* Cs2PbMo2O8 in P-3m1: r²SCAN V/N 20.6 Å³/atom [expt.: Cs2PbMo2O8 (C2/m): volume = 19.26 Å³/atom (296 K, diffraction)]
* tetragonal Co2YKO6 in P4/mmm, No. 123: r²SCAN V/N 10.5 Å³/atom